First-principles data

Formula & Symmetry & Case & Theory & Remark & Result & lab value \\
\hline
trippkeite (CuAs$_{2}$O$_{4}$) & - & - & PBE0 & - & second-order elastic constant C$_{33}$ 166 GPa; second-order elastic constant C$_{44}$ 15.9 GPa; second-order elastic constant C$_{66}$ 15.9 GPa & - \\
monoclinic GaTe & C2/m & - & PET-MAD (a learned potential that was trained on r2SCAN), at its own relaxed structure and not DFT's & - & average volume per atom 31.6 Å3/atom & volume = 29.94 Å³/atom (diffraction) \\
Cs$_{2}$HfF$_{6}$ & P$\bar{3}$m1, No. 164 & - & PET-OMat, harmonic, on a structure that the potential relaxed and DFT didn't & without LO-TO splitting & top zone-centre optical mode 562 1/cm & - \\
sphalerite (ZnS) & - & - & HSE06 & - & computed band gap 3.28 eV & band gap = 3.6 eV (β, 0 K) \\
olivine LiFePO$_{4}$ & - & - & BEEF-vdW & - & lattice constant a 10.491 Å; length of lattice vector b 6.056 Å; c-axis lattice parameter 4.741 Å & a = 10.33, b = 6.006, c = 4.69 Å (olivine, single crystal, 300 K, Pnma setting, powder XRD, on the paper's own axes) \\
ZnAs & Pbca & on the r2SCAN structure & PBEsol with ACBN0's U's & - & computed band gap 0.80 eV & band gap = 0.9 eV (diffuse reflectance) \\
LiYF$_{4}$ & I4$_{1}$/a, No. 88 & - & PBEsol & - & bulk modulus 84 GPa & bulk modulus = 81 GPa (Voigt average of ultrasonic elastic constants) \\
titanite-type CaSi$_{2}$O$_{5}$ & C2/c, No. 15 & - & PBEsol, at 300 K with vibrations, on the crystal relaxed again in that & - & average volume per atom 10.2 Å3/atom & volume = 10.00 Å³/atom (diffraction) \\
chalcopyrite CdSiAs2 & I-42d & - & vdW-DF2 & - & ΔE$_{f}$ -0.09 eV atom⁻¹ & formation enthalpy = -74.5 kJ/mol \\
AuBe5-type ZrNi$_{5}$ & - & - & vdW-DF-cx & - & magnetic moment per atom 0.00 Bohr magnetons per atom & - \\
cubic perovskite BaTiO$_{3}$ & - & - & r2SCAN & - & average volume per atom 12.9 Å3/atom & volume = 12.87 Å³/atom (diffraction) \\
C15 LuAl$_{2}$ & - & - & BLYP & - & average volume per atom 19.9 Å3/atom & - \\
FePS$_{3}$ & C2/m, No. 12 & - & r2SCANh & - & magnetic moment per atom 0.80 Bohr magnetons per atom & - \\
pyrochlore La$_{2}$Zr$_{2}$O$_{7}$ & - & - & rVV10 & - & lattice constant a 10.905 Å & a = 10.786 Å (pyrochlore, single crystal, X-ray diffraction) \\
Bi3O4Cl & C2/c & on the r2SCAN structure & DD-r2SCANH with spin-orbit coupling & - & computed minimum vertical gap between the valence and conduction bands 4.03 eV & - \\
Bi12TiO20 & I23 & - & PBE & - & ΔE$_{f}$ -1.36 eV atom⁻¹ & - \\
LiGaS$_{2}$ & Pna2$_{1}$, No. 33 & - & RPBE & - & average volume per atom 21.4 Å3/atom & volume = 19.90 Å³/atom (diffraction) \\
half-Heusler TiPtSn & - & - & HSE06+D3 & - & ΔE$_{f}$ -0.97 eV atom⁻¹ & - \\
wurtzite ZnO & - & - & r2SCAN & - & second-order elastic constant C$_{44}$ 38.9 GPa; second-order elastic constant C$_{66}$ 41.8 GPa & C44 = 42.5 GPa (at room temperature, on a single crystal), C66 = 44 GPa (hexagonal, single crystal) \\
CsSmGeSe4 & P212121 & - & revPBE & - & lattice constant a 6.975 Å; length of lattice vector b 7.282 Å; c-axis lattice parameter 19.362 Å & a = 6.707, b = 7.067, c = 18.334 Å (298 K, diffraction, on the paper's own axes) \\
FeAl$_{2}$O$_{4}$ & Fd$\bar{3}$m, No. 227 & - & vdW-DF2 & in its own antiferromagnetic order & magnetic moment per atom 0.00 Bohr magnetons per atom & - \\
antifluorite K$_{2}$O & - & - & RPBE & - & ΔE$_{f}$ -0.88 eV atom⁻¹ & formation enthalpy = -86.4 kcal/mol (anti-fluorite, 298 K) \\
USi2 & I41/amd & - & optB88-vdW & - & local spin moment on U 1.82 μB & - \\
orthorhombic CaBr$_{2}$ & - & - & B3LYP & - & average volume per atom 35.4 Å3/atom & volume = 32.74 Å³/atom (diffraction) \\
rock-salt SrSe & Fm-3m & - & revTPSS & - & computed band gap 2.30 eV & band gap = 3.81 eV (NaCl structure, 2 K, indirect, X-Gamma) \\
Cs2HgSe2 & Pbam & - & BLYP & - & average volume per atom 48.2 Å3/atom & volume = 39.83 Å³/atom (100 K, diffraction) \\
IrSe2 & Pnma & - & PBE & - & ΔE$_{f}$ -0.34 eV atom⁻¹ & - \\
perovskite NdScO$_{3}$ & - & - & BEEF-vdW & - & ΔE$_{f}$ -3.52 eV atom⁻¹ & - \\
PbCl2-type SnCl$_{2}$ & - & - & vdW-DF2 & - & ΔE$_{f}$ -1.31 eV atom⁻¹ & formation enthalpy = -325.1 kJ/mol, or -1.123 eV/atom (298 K, tabulated standard enthalpy of formation) \\
Li$_{2}$Pd$_{3}$B & P4$_{3}$32, No. 212 & - & PBEsol & - & average volume per atom 12.7 Å3/atom & volume = 12.83 Å³/atom (diffraction) \\
C & Fd$\bar{3}$m, No. 227 & r2SCAN-optimized structure & G0W0 from PBE & - & computed minimum vertical gap between the valence and conduction bands 7.46 eV & smallest direct gap = 7.3 eV (diamond, Γ25'v to Γ15c) \\
L12 FePd$_{3}$ & - & - & PBE & - & magnetic moment per atom 1.08 Bohr magnetons per atom & saturation moment per atom = 1 μB (Cu3Au type, approximate value) \\